Within LAK, Al3Pd2 (space group P6_3/mmc, No. 194) (at 6 GPa) is found to have a N(E) within ~0.2 eV of E_F of 0.363 states/eV per atom.
AlGa2InAs4 (space group I-4, No. 82) was studied in r²SCAN, where its cell volume per atom equals 24.1 A^3/atom.
Within r²SCAN, W5Ti7 (space group Cmmm, No. 65) (-1.5% equibiaxial strain in (001)) is found to have a unit cell dimension a of 6.340 Å, a lattice parameter b of 18.85 Å, a c of 3.247 Å, a density of 10.74 g/cc, an average nearest-neighbor distance of 2.713 Å and a minimum first-shell distance around Ti of 2.676 Å.
C14H24N2NiO15P4 (space group C2/c, No. 15) (at 2 GPa) was studied in r2SCAN+rVV10, where its cell volume per atom equals 8.5 A^3/atom. When C14H24N2NiO15P4 (C2/c) at ambient pressure is measured, the volume is 9.56 Å³/atom (293 K, diffraction).
Within HSE, In2GeS5 (space group P1) is found to have a CBM effective mass of 0.31 m_0.
Al4Ga3InN8 (space group P3m1, No. 156) (+2.25% uniaxial deformation along [0001]) was studied in DD-RSH-CAM, where its theoretical band-gap energy equals 2.80 eV.
RuNbLiSi (space group F-43m, No. 216) was studied in PET-OMat-S (machine-learned potential), where its lowest zone-centre optic mode frequency (negative when imaginary) equals 242.2 1/cm.
Within MACE-MPA-0 (machine-learned potential), CaCu2GeTe4 (space group C2, No. 5) is found to have an energy relative to the I-42m ordering of 46.48 meV per atom.